Simulation summary

Crystal, Symmetry, Case, Functional, Cell volume per atom [Å^3/atom], measured
Ruddlesden-Popper Ba₂ZrO₄, I4/mmm, -, rigid-ion Morse (force field), 17, volume = 17.16 Å³/atom (diffraction)
ordered In₀.₂₅Ga₀.₇₅Ni, R3̄m, +1.5% axial strain in the [112̄0] direction, r2SCAN meta-GGA, 13, -
ordered In₀.₇₅Ga₀.₂₅P, I4̄2m, -, HSE06 hybrid DFT, 24, -
Mg3Lu4Al, P4/mmm, +1.2% biaxial strain in the (001) plane, GGA-PBEsol, 24, -
CuBSSe, Cc, under biaxial strain of +0.8% in the (100) plane, PET-OMAD-S (machine-learned potential), 15, -
vacancy-ordered double perovskite Cs₂SnCl₆, Fm3̄m, -, LAK, 31, volume = 30.78 Å³/atom (diffraction)
A15 V3Pt, Pm-3n, at 3 GPa, TM, 13, V3Pt (Pm-3n) at ambient pressure: volume = 13.95 Å³/atom (diffraction)
HgGaSbSe, R3m, -, r2SCAN meta-GGA, 29, -
C₁₆H₄F₆As₂S₂, P1̄, -, rVV10, 13, -
Ta₂Cr₃C₂N₃, P3m1, under biaxial strain of -0.75% in the (0001) plane, GGA-PBEsol, 9, -
NOCl, Pnma, -, r2SCAN+D3(BJ), 18, -
BaAg₂PbSi, I4mm, -, r2SCAN-L, 25, -